hexagonal AsBa₂Cu₂P in P6̄m2 | LDA | ΔH_f: -0.78 eV/atom
TaHf7N4 in P3m1 | MACE-MPA-0 (machine-learned potential) | cell volume per atom: 15.3 Å³ per atom
tetragonal CoNi₆Sb (cobalt nickel antimonide) in P4/mmm, +1% equibiaxial strain in (110) | GAM | mean density of states in a window of roughly ±0.2 eV centred on E_F: 1.294 states/eV per atom | spin polarization P close to the Fermi level: -74.87 % | largest atomic spin magnetic moment: 2.065 μB
tetragonal Ir₂RhCo₄Ni intermetallic in P4/mmm | r2SCAN (remark: doubtful) | min. optical phonon freq. at Γ (imag. as negative): 99.43 cm^-1
trigonal MoRuIrO₆ (molybdenum ruthenium iridium oxide) in P3̄m1, at 2 GPa | r2SCAN | magnetization M: 0.21 Bohr magnetons per atom
trigonal HfZrSnS₆ (hafnium zirconium tin sulfide) in P3m1 | PBEsol | cell volume per atom: 20.9 Å³ per atom
Fe3TlCd2 in P4/mmm | r2SCAN (remark: without LO-TO splitting) | highest Γ-point phonon frequency: 205 cm^-1
BaBiSeS in R3m | mBEEF | calculated electronic band gap: 0.00 eV
tetragonal Sc₂Pt₉Ga intermetallic in P4/mmm | MACE-MPA-0 (machine-learned potential) | incompressibility: 198 GPa
tetragonal BeGeNa₂O₄ in I4̄ | PBEsol | incompressibility: 86 GPa
SrAg4Ge3 in P4/mmm | r2SCAN | cell parameter a: 4.464 Å | unit-cell parameter c: 8.326 Å | density ρ: 7.376 g/cm3 | nearest-neighbor distance averaged over all atoms: 2.701 Å
hexagonal Zr₅Ge₃ (zirconium germanide) in P6₃/mcm, at 6 GPa | mBEEF | mean density of states in a window of roughly ±0.4 eV centred on E_F: 0.468 states/eV per atom
trigonal Al₃As₅In₃Sb in P3m1, same cell size and shape as In₃Al₃P₅Sb | HSE06 | calculated E_g (direct): 0.552 eV
orthorhombic As₂GeTi₄Zr₂ in Amm2, +1% equibiaxial strain in (001) | r2SCAN | cell volume per atom: 18.0 Å³ per atom
orthorhombic SSe₂TeZn₄ in Pmm2, at 2 GPa | r2SCAN (remark: doubtful) | hole conductivity effective mass (directional harmonic mean): 0.443 m₀
tetragonal Ba₂GeO₆Ti in P4/mmm | rigid-ion Morse (force field) | incompressibility: 175 GPa
monoclinic ZrNi₃Si₂ (zirconium nickel silicide) in C2/m | r2SCAN | cell volume per atom: 13.0 Å³ per atom
orthorhombic MoO₃ (molybdenum oxide) in Cmcm, [100] axis strained uniaxially by -2% | rev-vdW-DF2 | cell volume per atom: 12.6 Å³ per atom [lab value: unstrained MoO3 (Pnma): volume 12.69 Å³/atom (diffraction)]
trigonal Fe₂Co₃Ga intermetallic in P3̄m1, +1% equibiaxial strain in (0001) | r2SCAN | calculated electronic band gap: 0.00 eV
trigonal TiVNbN₃ (titanium vanadium niobium nitride) in P3m1 | SCAN | ΔH_f: -1.43 eV/atom
tetragonal Zr₅Mn₃ intermetallic in P4/mmm | r2SCAN | mean density of states in a window of roughly ±0.2 eV centred on E_F: 0.997 states/eV per atom
La4SiSbTe2 in Imma | mBEEF | mean density of states in a window of roughly ±0.4 eV centred on E_F: 0.386 states/eV per atom
Bi2O2S in Pnnm, +0.5% biaxial strain in the (100) plane | r²SCANh | calculated E_g (direct): 2.174 eV
orthorhombic BeHg₃Se₂Te₂ in Pmm2 | SG4 | ΔH_f: -0.18 eV/atom
hexagonal In₂SeTe in P6̄m2 | PET-OMat-S+D3(BJ) (machine-learned potential) | incompressibility: 26 GPa
cubic Ti₆Al₂O (titanium aluminum oxide) in Fm3̄m, same cell size and shape as Ti₆In₂O | HSE06 | calculated electronic band gap: 0.33 eV
orthorhombic Pb₅Sn₂Te₇ (lead tin telluride) in Immm | PBEsol | ΔH_f: -0.35 eV/atom
rhombohedral Ni₂AuAl₄ intermetallic in R3̄m | PBEsol | mean density of states in a window of roughly ±0.2 eV centred on E_F: 0.443 states/eV per atom
monoclinic Nb₂NiS₄Se₂ in C2/m | HSE06+D3(BJ) | calculated electronic band gap: 0.00 eV
tetragonal Pd₉NiAg₂ intermetallic in P4/mmm, -1% equibiaxial strain in (001) | PBEsol | cell parameter a: 3.845 Å | unit-cell parameter c: 11.73 Å | density ρ: 11.80 g/cm3 | nearest-neighbor distance averaged over all atoms: 2.693 Å | minimum first-shell distance around Ni: 2.666 Å | maximum first-shell bond length around nickel: 2.719 Å
orthorhombic CoSSe in Pmn2₁, AFM stacking of FM (110) layers | optPBE-vdW | mean density of states in a window of roughly ±0.4 eV centred on E_F: 0.754 states/eV per atom | largest atomic spin magnetic moment: 0.001 μB
trigonal Mg₂SeTe₅Zn₄ in P3m1 | PBEsol | cell volume per atom: 28.5 Å³ per atom